First-principles data

CaB2N4H16 (C2/m), neutral N interstitial, 69-atom cell; HSE06+D3(BJ); theoretical max. energy gap near EF 4.366 eV; theoretical occupied-unoccupied gap 2.061 eV; total spin moment ms of the cell 1 μB; maximum local spin moment 0.093 μB
In2AlPAs2 (#119), tellurium-on-arsenic substitution (Te_As), with 25% tellurium; HSE; theoretical max. energy gap near EF 0.781 eV; theoretical occupied-unoccupied gap 0.000 eV
SiO2 (C2/c), Br substituting for O (site 1 of 3), 2.78% Br; r2SCAN+rVV10; theoretical max. energy gap near EF 3.172 eV; theoretical occupied-unoccupied gap 2.133 eV [measured: undoped SiO2 (quartz, P3121): band gap = 9.0 eV (approximate)]
Rb2Cu2TiTe4 (#21); PBE0; theoretical max. energy gap near EF 2.186 eV; theoretical occupied-unoccupied gap 2.186 eV
RbHS (#63); GGA-PBEsol; theoretical max. energy gap near EF 2.940 eV; theoretical occupied-unoccupied gap 2.940 eV
SnPtS4 (#164), neutral sulfur vacancy (V_S) (site 1 of 4), calculated in a cell of 36 atoms; HSE06+D3(BJ); theoretical max. energy gap near EF 1.307 eV; theoretical occupied-unoccupied gap 1.307 eV
OsClBr3 (Cc), neutral Os vacancy, 30-atom cell; HISS; theoretical max. energy gap near EF 1.407 eV; theoretical occupied-unoccupied gap 1.407 eV; total spin moment ms of the cell 12 μB; maximum local spin moment 1.898 μB
Ba3W2O9 (#167), magnesium-on-tungsten substitution (Mg_W), 1/4 substitution; HSE; theoretical max. energy gap near EF 2.246 eV; theoretical occupied-unoccupied gap 1.114 eV; total spin moment ms of the cell 4 μB; maximum local spin moment 0.835 μB
Cs2ZrO3 (#63), neutral zirconium vacancy (V_Zr), calculated in a cell of 36 atoms; DD-RSH-CAM (remark: doubtful); theoretical max. energy gap near EF 1.929 eV; theoretical occupied-unoccupied gap 1.929 eV
ScAlO3 perovskite, tantalum-on-aluminum substitution (Ta_Al), with 25% tantalum; sX-LDA; theoretical max. energy gap near EF 4.188 eV; theoretical occupied-unoccupied gap 0.990 eV
Pb4Cd2Se3Te3 (Cm), neutral Pb vacancy (site 2 of 4), 36-atom cell; r²SCAN; theoretical max. energy gap near EF 0.759 eV; theoretical occupied-unoccupied gap 0.000 eV
LiBa2AlS4 (#11), chlorine-on-sulfur substitution (Cl_S) (site 1 of 3), 1/16 substitution; HSE; theoretical max. energy gap near EF 3.247 eV; theoretical occupied-unoccupied gap 0.000 eV
Pb2SnSTe2 (#156), bismuth-on-lead substitution (Bi_Pb) (next to 6 Te), 1/8 substitution; r²SCAN; theoretical max. energy gap near EF 0.550 eV; theoretical occupied-unoccupied gap 0.000 eV
layered LiRhO2 (#166), sodium-on-lithium substitution (Na_Li), 1/13 substitution; HSE; theoretical max. energy gap near EF 3.339 eV; theoretical occupied-unoccupied gap 3.339 eV
Pb6STe5 (#2), antimony-on-lead substitution (Sb_Pb) (next to 1 S and 5 Te), 1/12 substitution; WC; theoretical max. energy gap near EF 0.625 eV; theoretical occupied-unoccupied gap 0.000 eV
Na3TeH (#194), phosphorus-on-tellurium substitution (P_Te), 1/6 substitution; GGA-PBEsol; theoretical max. energy gap near EF 2.016 eV; theoretical occupied-unoccupied gap 0.000 eV
Sr2CaMoN4 (#31), neutral strontium interstitial (Sr_i), calculated in a cell of 32 atoms; DD-PBE0; theoretical max. energy gap near EF 2.236 eV; theoretical occupied-unoccupied gap 1.423 eV
MgCrF6 (R-3), Fe substituting for Cr, 1 in 4; HSEsol (remark: doubtful: the run may have ended in a false, metastable or unconverged electronic or spin state); theoretical max. energy gap near EF 2.790 eV; theoretical occupied-unoccupied gap 2.790 eV; total spin moment ms of the cell 8 μB; maximum local spin moment 1.995 μB
ordered InSe0.875S0.125 (#156), neutral indium vacancy (V_In) (site 2 of 8), calculated in a cell of 48 atoms; HISS; theoretical max. energy gap near EF 0.343 eV; theoretical occupied-unoccupied gap 0.000 eV
ordered MgGa1.5Al0.5O4 (#160), neutral oxygen vacancy (V_O) (next to 1 Al and 3 Ga), calculated in a cell of 28 atoms; r2SCAN+rVV10; theoretical max. energy gap near EF 1.662 eV; theoretical occupied-unoccupied gap 1.662 eV
SrNi2F6 (#162), copper-on-nickel substitution (Cu_Ni), 1/6 substitution; GGA-PBEsol; theoretical max. energy gap near EF 1.228 eV; theoretical occupied-unoccupied gap 0.229 eV
Cd6HgS6Se (R3m), neutral S vacancy (site 1 of 6), 42-atom cell; HSE; theoretical max. energy gap near EF 1.524 eV; theoretical occupied-unoccupied gap 1.524 eV
AcFePb2O6 (#146); HISS; theoretical max. energy gap near EF 2.447 eV; theoretical occupied-unoccupied gap 2.447 eV; maximum local spin moment 4.235 μB
SrZnO2 (R-3m), P substituting for O, 1 in 14; GGA-PBEsol; theoretical max. energy gap near EF 1.438 eV; theoretical occupied-unoccupied gap 0.000 eV [measured: SrZnO2 (Pnma): band gap = 3.95 eV (nanostructure, optical absorption edge)]
NaAuPbTe2 (#2), scandium-on-lead substitution (Sc_Pb), 1/6 substitution; r2SCAN+rVV10; theoretical max. energy gap near EF 1.011 eV; theoretical occupied-unoccupied gap 0.000 eV
ordered Cd0.5Zn0.5Se0.25Te0.75 (#5), antimony-on-tellurium substitution (Sb_Te) (site 1 of 2), 1/12 substitution; HSE; theoretical max. energy gap near EF 1.563 eV; theoretical occupied-unoccupied gap 0.000 eV
ZrVF6 (#139); HSE; theoretical max. energy gap near EF 3.199 eV; theoretical occupied-unoccupied gap 3.199 eV; maximum local spin moment 2.697 μB
β-InSe (#194), zinc-on-selenium substitution (Zn_Se), 1/16 substitution; r2SCAN+rVV10; theoretical max. energy gap near EF 0.230 eV; theoretical occupied-unoccupied gap 0.000 eV [measured: InSe (P63/mmc): band gap = 1.34 eV (as the energy of the lowest free exciton, at 17 K, by optical absorption, on a single crystal)]
Cs2Rb2HgBi2 (#166), antimony-on-bismuth substitution (Sb_Bi), with 12.5% antimony; r²SCAN; theoretical max. energy gap near EF 0.721 eV; theoretical occupied-unoccupied gap 0.721 eV
BaGa2O4 (#9), tin-on-gallium substitution (Sn_Ga) (site 1 of 2), 1/8 substitution; r2SCAN+rVV10; theoretical max. energy gap near EF 1.643 eV; theoretical occupied-unoccupied gap 0.564 eV
2H-ScCuO2 (P63/mmc), Hg substituting for Cu, 1 in 8; GW (G₀W₀@r2SCAN) (remark: doubtful); theoretical max. energy gap near EF 0.968 eV [measured: undoped ScCuO2 (phase not stated): band gap = 3.5 eV]
ordered Mg0.4Cd0.2Zn0.4Se (#119); DFT-LDA; theoretical max. energy gap near EF 1.155 eV; theoretical occupied-unoccupied gap 1.155 eV